Na2ClF [P4/mmm] / DFT-LDA / bulk elastic modulus: 39 GPa
trigonal K3Cl2Br [P-3m1, no. 164] / PBE0@PBE / computed minimum direct band gap: 6.651 eV
monoclinic Ag2Ni3Sn2 [C2/m, no. 12], uniaxial [010] strain of -1.5% / rSCAN / computed bandgap: 0.00 eV
InSbSe3, two-dimensional structure / RPBE (remark: doubtful: it includes the strain energy of another functional's geometry) / formation enthalpy: -0.31 eV atom⁻¹
monoclinic Ge4S2SeTe [Pm, no. 6], +3% (001) biaxial strain / GW (G0W0 from PBEsol) / computed minimum direct band gap: 1.109 eV
rhombohedral BiFeO3 [R3c, no. 161], +2% (0001) biaxial strain / MACE-MPA-0 (machine-learned potential) / cell volume per atom: 13.5 A^3/atom [experimental value: unstrained BiFeO3 (R3c): volume = 12.40 Å³/atom (10 K, diffraction)]
Tl3TaSe4 [I-43m] / GGA-PBEsol / density ρ: 7.734 g/cm³ / average nearest-neighbor distance ⟨d_NN⟩: 2.696 Å / a: 7.811 Å / ⟨d_NN⟩ (Ta site, 4-fold coordination): 2.398 Å
GeBi2Te4 [I-4m2] / GGA-PBE / a: 6.230 Å / cell length c: 12.27 Å / density ρ: 6.979 g/cm³ / average nearest-neighbor distance ⟨d_NN⟩: 3.056 Å [experimental value: GeBi2Te4 (trigonal, R-3m): density = 7.512 g/cm³ (calculated from X-ray cell)]